First-principles data

When Re$_{2}$MoO$_{9}$ (Cmmm) is calculated with SevenNet-0 (machine-learned potential), the bulk modulus is 163 GPa.

In the lab, unstrained ZnS (P63mc) shows a volume of 19.81 Å³/atom (diffraction). When wurtzite ZnS ((0001)-plane biaxial strain: -1%) is calculated with DFT-r2SCAN, the volume is 19.3 A^3/atom.

We ran PET-MAD-S 1.6 (machine-learned potential) on HfTiO4 (Pmmm) (+2% biaxial strain in the (001) plane) and found that its volume is 11.9 A^3/atom.

We ran DFT-PBEsol on Ti$_{2}$W$_{5}$ (Fmmm) and found that its heat of formation is -0.04 eV per atom.

We ran r2SCAN+D4 on In$_{3}$P$_{2}$As (I$\bar{4}$m2) and found that its volume is 26.4 A^3/atom.

When PbZnSe2 (R-3m) is calculated with PET-MAD-S 1.6 (machine-learned potential), the G$_{H}$ is 20.93 GPa, the isotropic Young's modulus in the Voigt–Reuss–Hill (VRH) scheme is 56.47 GPa, the C11 is 86.29 GPa, the C12 is 53.96 GPa, the C13 is 43.51 GPa and the C33 is 107.3 GPa.

When a two-dimensional structure of ordered InSe$_{0.75}$S$_{0.25}$ is calculated with DFT-r2SCAN (remark: doubtful), the ionisation energy is 6.27 eV.

When VMnP (P4/nmm) is calculated with DFT-PBE, the volume is 12.1 A^3/atom.

When GaAlN2 (P3m1) (P3m1 order with 17% unlike pairs) is calculated with DFT (LDA) (remark: doubtful: it includes the strain energy of another functional's geometry), the heat of formation is -1.44 eV per atom.

We ran DFT (LDA) on AlInPAs (R3m) and found that its volume is 23.6 A^3/atom.

We ran DFT-r2SCAN on Li$_{2}$Sr$_{6}$SbAsO$_{12}$ (R$\bar{3}$) and found that its theoretical E$_{g}$ (direct) is 4.120 eV.

We ran DFT (LDA) on Heusler FeCo$_{2}$Ge and found that its volume is 10.9 A^3/atom.

When InGa$_{2}$As$_{3}$ (I$\bar{4}$m2) is calculated with PBE+D3(BJ), the lowest zone-center optical phonon frequency (negative if imaginary) is 52.80 1/cm.

We ran PET-MAD-S 1.6 (machine-learned potential) on K$_{2}$HgAs (P6$_{3}$/mmc) and found that its heat of formation is -0.37 eV per atom.

We ran DFT-r2SCAN on Pb$_{3}$SeTe$_{2}$ (P3m1) and found that its heat of formation is -0.38 eV per atom.

When 1T-HfS2 (P-3m1) (+1% uniaxial strain along [11-20]) is calculated with PBE+D3(BJ), the lowest zone-center optical phonon frequency (negative if imaginary) is 149.6 1/cm.